Computed values

When the monoclinic WMo (1 0 0) surface (#12) (4.4 Å film) is calculated with vdW-DF-cx, the calculated VBM–CBM gap is 0.00 eV.
In the lab, ZnS0.5Te0.5 (alloy) shows a band gap of 2.36 eV. When Zn2TeS (P-4m2) is calculated with hybrid DFT (HSE06), the calculated VBM–CBM gap is 1.72 eV.
We ran hybrid DFT (HSE06) on orthorhombic KNaLi2Te2 (#51) and found that its calculated VBM–CBM gap is 2.82 eV.
We ran DFT (LDA) on tetragonal MnAuZn2 (#123) and found that its calculated VBM–CBM gap is 0.00 eV.
When the rhombohedral InGaPAs (11-20) surface (#160) (8.1 Å film) is calculated with DFT-PBEsol, the calculated VBM–CBM gap is 1.16 eV.
When hexagonal Sc4InGa (#187) is calculated with DFT-PBEsol, the calculated VBM–CBM gap is 0.00 eV.
When Pb3SnO4 (Pm) is calculated with PBE0@PBE, the calculated VBM–CBM gap is 3.00 eV.
We ran HSE06@PBE on the (010) surface of GeSnO4 (Cmmm) (6.6 Å film) and found that its calculated VBM–CBM gap is 2.97 eV.
We ran HSE06@PBE on the orthorhombic InGa2P3 (0 1 0) surface (#44) (11.8 Å film) and found that its calculated VBM–CBM gap is 1.52 eV.
When Cd4Se2STe (Pm) is calculated with hybrid DFT (HSE06), the calculated VBM–CBM gap is 1.40 eV.
Measurements on bulk Al2O3 (θ, C2/m) find a band gap of 7.4 eV. When the (001) surface of theta-Al2O3 (C2/m) (10.9 Å film) is calculated with SCAN, the calculated VBM–CBM gap is 3.42 eV.
When Zn4SnSiO8 (F-43m) is calculated with hybrid DFT (HSE06), the calculated VBM–CBM gap is 3.23 eV.
We ran DFT-PBE on the (110) surface of Li2CuGe (F-43m) (6.4 Å film) and found that its calculated VBM–CBM gap is 0.00 eV.
When Cs2SnBrCl2I3 (Cm) is calculated with PBEsol+D3, the calculated VBM–CBM gap is 0.68 eV.
When the alpha-NaS (10-10) surface (17.7 Å film) is calculated with hybrid DFT (HSE06), the calculated VBM–CBM gap is 1.50 eV.
As measured, bulk HfSe2 (1T octahedral layered, P-3m1) has a band gap of 1.13 eV. When a 2D sheet of CdI2-type HfSe2 (2 layers) is calculated with DFT-PBE, the calculated VBM–CBM gap is 0.44 eV.